Simulation summary

Task: estimate the r2SCAN result for MgSb₂O₆ in P-31m, #162.
Answer: formation energy -1.96 eV/atom
When MgSb2O6 (bystromite (tetragonal), P42/mnm) is measured, the formation enthalpy is -1743 kJ/mol (powder, 298.15 K, high-temperature oxide melt solution calorimetry).

Q: What does r2SCAN give for NiFe₂ in Immm, #71 ((010) biaxial strain, ε = +1%) (remark: doubtful: it relaxed to a cell whose proportions differ from the given one's by over 8%)?
A: The atomic volume is 11.6 Å3/atom.

Task: estimate the r2SCAN result for Al₂Ga₄NSb₅ in Pm, #6.
Answer: formation energy -0.08 eV/atom

Task: estimate the MS0 result for ordered MgS₀.₅Te₀.₅ in Cm, #8.
Answer: formation energy -1.22 eV/atom

Task: estimate the GFN1-xTB (tight binding) result for W₆TaHfS₁₂Se₄ in Imm2, #44 (under an applied pressure of 2 GPa).
Answer: density of states N(E) averaged over approximately E_F ± 0.4 eV 0.266 states/eV per atom

Task: estimate the HSE06 result for ordered MnSi₀.₅Ge₀.₅ in P2₁, #4 ((001) biaxial strain, ε = +1.6%).
Answer: net spin moment 1.24 μB per atom
In experiments on unstrained MnSi0.5Ge0.5 (alloy, B20 cubic chiral, P213), the saturation moment per atom is 0.5 μB (high-field magnetization).

Task: estimate the SCAN result for NiAs-type BeTe (under an applied pressure of 10 GPa).
Answer: density of states N(E) averaged over approximately E_F ± 0.2 eV 0.148 states/eV per atom

Task: estimate the PBEsol result for Mn₆Ge₂P in P-62m, #189 (ferromagnetically ordered).
Answer: atomic volume 11.9 Å3/atom

Q: What does PET-OMat-S (machine-learned potential) give for TaVSn2Se8 in P-1 (remark: doubtful: it includes the strain energy of another functional's geometry)?
A: The formation energy is -0.49 eV/atom.

Task: estimate the PBEsol+DMFT result for GaPtIrFe in F-43m, #216.
Answer: maximum dynamically screened moment of a d shell in the paramagnetic state 2.839 μ_B and maximum instantaneous local moment of a d shell 2.973 μ_B

Task: estimate the LDA result for Zr6ZnBi2 in P-62m.
Answer: density of states N(E) averaged over approximately E_F ± 0.2 eV 0.607 states/eV per atom

Q: What does r2SCAN+rVV10 give for Au₂Pd₄PtCu in I4/mmm, #139?
A: The calculated VBM–CBM gap is 0.00 eV.

Q: What does r2SCAN+rVV10 give for α-MoNiO₄ in C2/m, #12 ((100) biaxial strain, ε = +1.6%)?
A: The net spin moment is 0.33 μB per atom.

Task: estimate the HSE06 result for Al₅Sb₃Te₃ in Pmm2, #25.
Answer: calculated VBM–CBM gap 1.48 eV

Task: estimate the DD-r2SCANH result for ZnBe₂BaB₂O₆F₂ in P-3, #147.
Answer: calculated VBM–CBM gap 9.09 eV

Task: estimate the HSE06 result for AlSiGe₂C₃N in Pm, #6.
Answer: calculated VBM–CBM gap 3.08 eV

Task: estimate the HSE06 result for Pt₄GeTe₅ in R-3m, #166.
Answer: atomic volume 21.7 Å3/atom

Task: estimate the M06-SX result for SnIn₂MgN₄ in I-42m, #121 (fixed MgIn₂GeN₄ cell).
Answer: calculated E_g^dir 2.046 eV

Task: estimate the MACE-MPA-0 (machine-learned potential) result for Ga₅N₂P₂As in Imm2, #44.
Answer: G_VRH 40.67 GPa, aggregate Young's modulus Y (VRH) 105.7 GPa, Poisson's ratio (Voigt–Reuss–Hill average) 0.300, H_V (empirical estimate) 6.141 GPa, longitudinal sound speed in the polycrystalline material 5.376 km/s and transverse wave speed c_T in a polycrystalline solid 2.874 km/s

Task: estimate the PBEsol+D3 result for AuLa₂LiO₂S₂ in P-4m2, #115.
Answer: G_VRH 35.42 GPa, aggregate Young's modulus Y (VRH) 93.06 GPa, elastic constant C11 164.5 GPa, elastic constant C12 55.97 GPa and elastic constant C13 57.79 GPa

Task: estimate the r2SCAN result for Hf4Mn in I4/m.
Answer: formation energy 0.02 eV/atom

Q: What does OFR2 give for Al₃NiPt₂Zr₂Hf in Ima2, #46 (remark: doubtful: it includes the strain energy of another functional's geometry)?
A: The formation energy is -0.95 eV/atom.

Q: What does r2SCAN give for Sn₃AgNi₄Ca₂ in P-4m2, #115?
A: The density of states N(E) averaged over approximately E_F ± 0.2 eV is 0.606 states/eV per atom.

Task: estimate the PBEsol result for InHf₃O in Cmcm, #63 ((001) biaxial strain, ε = +1.5%).
Answer: atomic volume 17.5 Å3/atom

Task: estimate the PET-OMat-S (machine-learned potential) result for Mn3Co in I4/mmm.
Answer: G_VRH 101.7 GPa, aggregate Young's modulus Y (VRH) 237.9 GPa, elastic constant C11 192.4 GPa, elastic constant C12 75.99 GPa, elastic constant C13 89.83 GPa and elastic constant C33 183.9 GPa

Q: What does r2SCAN give for SnGe4Se5 in C2/m?
A: The atomic volume is 23.2 Å3/atom.

Task: estimate the PBEsol result for Al₂In₅N₃As₄ in R3m, #160.
Answer: formation energy -0.03 eV/atom

Q: What does PBEsol give for Sn₂ZnCdNa₄ in C2/m, #12?
A: The bulk modulus K is 21 GPa.

Q: What does SevenNet-l3i5 (machine-learned potential) give for Co₅Zr in F-43m, #216 (-3.6% strain applied along the [111] axis)?
A: The atomic volume is 12.6 Å3/atom.

Task: estimate the r2SCAN+D3(BJ) result for C₅H₇N₃O₃ in P2₁/c, #14 (under an applied pressure of 4 GPa).
Answer: volumetric change -14.96 %

Task: estimate the SevenNet-l3i5 (machine-learned potential) result for ordered In₀.₅Ga₀.₅Sb in R-3m, #166.
Answer: elastic constant C44 20.90 GPa, Poisson's ratio (Voigt–Reuss–Hill average) 0.375, longitudinal sound speed in the polycrystalline material 3.159 km/s, transverse wave speed c_T in a polycrystalline solid 1.413 km/s and Debye temperature from elastic constants 158.6 K

Q: What does r2SCAN+rVV10 give for Pb2STe in R-3m (remark: doubtful: it includes the strain energy of another functional's geometry)?
A: The relative energy E_rel (reference: P4/mmm structure) is -70.27 meV atom⁻¹.